Simulation summary

- HfVSn3S10 (space group #156): r2SCAN+D3(BJ) lattice constant a 3.596 Å, lattice constant c 29.07 Å, density 4.621 g/cm³, mean distance to the nearest neighbour 2.523 Å
- K2TlPO4 (space group #44): QSGW calculated band gap 7.07 eV
- ScGe2 (space group #12): r2SCAN meta-GGA formation energy -0.42 eV per atom
- VNiCoGa (space group #216), using the VIrCoGa cell parameters: DFT (PBEsol) net magnetic moment 0.32 μB per atom
- Fe14AlPb (space group Cmmm), on the lattice of Fe14AlGe: GAM net magnetic moment 2.16 μB per atom
- Sr2FeAsO6 (space group #87), moments aligned ferromagnetically: DFT (PBEsol) net magnetic moment 0.50 μB per atom
- C6H6Se6 (space group P21/c): rVV10 hole mass (harmonic mean over directions) 1.459 m_e
- Cs2NaInBr6 (space group #225): DFT (PBEsol) volume 34.0 Å³ per atom
- C2H6Hg (space group #14): rVV10 calculated band gap 3.73 eV
- beta-Zn2V2O7, -3% equibiaxial strain in (001): DFT (PBEsol) (remark: doubtful: it relaxed to a cell whose proportions differ from the given one's by over 8%) volume 11.7 Å³ per atom [experimental value: unstrained Zn2V2O7 (C2/m): volume = 12.71 Å³/atom (diffraction)]
- Bi6O8Se (space group #148): WC mean electron effective mass 0.49 electron masses
- MgSnF6 (space group #225): MACE-MPA-0 (machine-learned potential) lowest optical phonon at the zone centre (negative if imaginary) -37.76 cm⁻¹
- In4Al3As6Sb (space group R3m): PET-OMAD-S (machine-learned potential) lowest optical phonon at the zone centre (negative if imaginary) 25.67 cm⁻¹
- TaMnIr2 (space group #47), -0.75% equibiaxial strain in (001): DFT (PBEsol) (remark: not the ground state) density of states within about 0.4 eV of the Fermi level 0.805 states/eV per atom, largest spin moment on one atom 2.066 μB, energy relative to the unstrained cell 2.449 meV/atom, mean in-plane stress, positive in tension -3.530 GPa
- LiZrPdAl (space group F-43m): PBEsol+DMFT largest lasting moment of a d shell in the paramagnet 0.007 μB, largest instantaneous moment of a d shell 0.826 μB
- BaIrO2 (space group #63), +1% equibiaxial strain in (010): DFT (PBEsol) volume 17.1 Å³ per atom